In2BiF in P4/nmm (biaxially strained by -1.6% in the (001) plane) was studied in PBE+D3(BJ) (remark: doubtful), where its c equals 12.38 Å and its strain perpendicular to the (001) plane equals 0.758 %.

CaCdF4 in P4/mmm (-1.6% biaxial strain in the (100) plane) was studied in DFT (PBE), where its c equals 5.406 Å, its calculated density equals 4.645 g/cc, its avg. NN distance r_NN equals 2.347 Å, its minimum first-shell distance around F equals 2.347 Å, its longest F bond length in the first coordination shell equals 2.388 Å and its strain perpendicular to the (100) plane equals 1.681 %.

SeS in P2 (at 1.5 GPa) was studied in PBE+D3(BJ) (remark: doubtful), where its c equals 6.953 Å and its minimum first-shell distance around S equals 2.095 Å.

Ti4Al2CN in P-3m1 (biaxially strained by -1.2% in the (10-10) plane) was studied in DFT (PBEsol), where its c equals 13.39 Å, its calculated density equals 4.329 g/cc, its avg. NN distance r_NN equals 2.247 Å, its minimum first-shell distance around C equals 2.070 Å, its longest C bond length in the first coordination shell equals 2.085 Å and its strain perpendicular to the (10-10) plane equals 0.601 %. When unstrained Ti2AlC0.5N0.5 (alloy, 211 MAX phase, P63/mmc) is measured, the density is 4.2 g/cm³.

Within DFT (r2SCAN), delafossite AgTaN2 in R-3m (+0.5% biaxial strain in the (11-20) plane) is found to have a c of 19.00 Å, a calculated density of 9.692 g/cc, an avg. NN distance r_NN of 2.102 Å, a minimum first-shell distance around Ag of 2.111 Å, a longest Ag bond length in the first coordination shell of 2.111 Å and a strain perpendicular to the (11-20) plane of -0.249 %. Experiment gives unstrained AgTaN2 (R-3m) a = 3.141, c = 18.81 Å (powder).

Within DFT (PBEsol), GeSi4 in R3m (biaxially strained by +1% in the (10-10) plane) is found to have a c of 47.87 Å, a calculated density of 2.950 g/cc, an avg. NN distance r_NN of 2.370 Å, a minimum first-shell distance around Ge of 2.385 Å, a longest Ge bond length in the first coordination shell of 2.419 Å and a strain perpendicular to the (10-10) plane of -0.515 %.

WC-type NbN (biaxially strained by -0.8% in the (10-10) plane) was studied in DFT (PBE), where its c equals 2.858 Å, its calculated density equals 8.216 g/cc, its avg. NN distance r_NN equals 2.223 Å, its minimum first-shell distance around Nb equals 2.223 Å, its longest Nb bond length in the first coordination shell equals 2.231 Å and its strain perpendicular to the (10-10) plane equals 0.475 %. As measured, unstrained NbN (NaCl type, Fm-3m) has a density of 8.4 g/cm³. As measured, unstrained NbN (WC type, P-6m2) has a = 2.95, c = 2.772 Å (N-deficient, NbN0.80-NbN0.90).

Ag4SbAs in P4mm (uniaxially strained by +1.5% along [100]) was studied in DFT (PBE), where its c equals 6.744 Å, its calculated density equals 8.487 g/cc, its avg. NN distance r_NN equals 2.773 Å, its minimum first-shell distance around Sb equals 2.750 Å, its longest Sb bond length in the first coordination shell equals 3.021 Å and its average lateral strain equals -0.580 %.

Na2TiWO6 in R3 (-0.5% uniaxial strain along [11-20]) was studied in DFT (PBE), where its c equals 13.57 Å, its calculated density equals 5.336 g/cc, its avg. NN distance r_NN equals 1.969 Å, its minimum first-shell distance around O equals 1.844 Å, its longest O bond length in the first coordination shell equals 2.060 Å and its average lateral strain equals 0.168 %.

Within DFT (PBE), Pb5Sn2S5Se2 in R3m (biaxially strained by -1.5% in the (10-10) plane) is found to have a c of 71.94 Å, a calculated density of 7.033 g/cc, an avg. NN distance r_NN of 2.959 Å, a minimum first-shell distance around S of 2.880 Å, a longest S bond length in the first coordination shell of 3.028 Å and a strain perpendicular to the (10-10) plane of 1.308 %.

Within DFT (PBEsol), tetragonal NaNbO3 in P4/mbm (biaxially strained by -0.5% in the (100) plane) is found to have a c of 3.933 Å, a calculated density of 4.624 g/cc, an avg. NN distance r_NN of 2.075 Å, a minimum first-shell distance around Nb of 1.967 Å, a longest Nb bond length in the first coordination shell of 1.978 Å and a strain perpendicular to the (100) plane of 0.281 %. Experimentally, unstrained NaNbO3 (orthorhombic, Pbcm) has a density of 4.55 g/cm³. Experimentally, unstrained NaNbO3 (phase II, tetragonal, P4/mbm) has a = 5.564, c = 3.943 Å (873 K).

Within DFT (PBEsol), SiGe in P3m1 (biaxially strained by +1% in the (10-10) plane) is found to have a c of 9.713 Å, a calculated density of 3.840 g/cc, an avg. NN distance r_NN of 2.400 Å, a minimum first-shell distance around Si of 2.371 Å, a longest Si bond length in the first coordination shell of 2.425 Å and a strain perpendicular to the (10-10) plane of -0.512 %.

Within DFT (PBEsol), WC-type MoN (biaxially strained by -1% in the (10-10) plane) is found to have a c of 2.797 Å, a calculated density of 9.346 g/cc, an avg. NN distance r_NN of 2.151 Å, a minimum first-shell distance around N of 2.151 Å, a longest N bond length in the first coordination shell of 2.163 Å and a strain perpendicular to the (10-10) plane of 0.695 %. Experimentally, unstrained MoN (WC type, P-6m2) has a = 2.86, c = 2.804 Å. Experimentally, unstrained MoN (hexagonal) has a density of 9.18 g/cm³ (theoretical density).

Within DFT (PBE), Sn6GeSi9 in R3m (uniaxially strained by -0.5% along [11-20]) is found to have a c of 82.43 Å, a calculated density of 4.139 g/cc, an avg. NN distance r_NN of 2.474 Å, a minimum first-shell distance around Si of 2.361 Å, a longest Si bond length in the first coordination shell of 2.586 Å and an average lateral strain of 0.108 %.

InGaZnO4 in R3m (uniaxially strained by -1% along [11-20]) was studied in DFT (PBEsol), where its c equals 25.87 Å, its calculated density equals 6.379 g/cc, its avg. NN distance r_NN equals 1.983 Å, its minimum first-shell distance around Ga equals 1.908 Å, its longest Ga bond length in the first coordination shell equals 1.977 Å and its average lateral strain equals 0.349 %. Measurements on InGaZnO4 (R-3m) find a density of 6.1 g/cm³ (single crystal, epitaxial film, X-ray reflectivity).

Within DFT (PBEsol), MnFePt6 in P4/mmm (biaxially strained by -0.8% in the (100) plane) is found to have a c of 7.674 Å, a calculated density of 18.55 g/cc, an avg. NN distance r_NN of 2.705 Å, a minimum first-shell distance around Pt of 2.696 Å, a longest Pt bond length in the first coordination shell of 2.751 Å and a strain perpendicular to the (100) plane of 0.906 %.